Benchmark for LiPtF6 (R-3)

Lattice constant a. Experiment gives 5.027 Å (299 K, synchrotron powder XRD) and 4.975 Å (single crystal, 100 K, single-crystal X-ray diffraction). Calculations give 5.179 Å with GGA-PBE and 5.053 Å with GGA-PBEsol.

Lattice constant c. Measurements give 13.623 Å, 13.592 Å (single crystal, 100 K, single-crystal X-ray diffraction) and 13.656 Å (299 K, synchrotron powder XRD). Calculations give 6.868 Å with r²SCAN, 13.68 Å with GGA-PBE and 13.5 Å with GGA-PBEsol.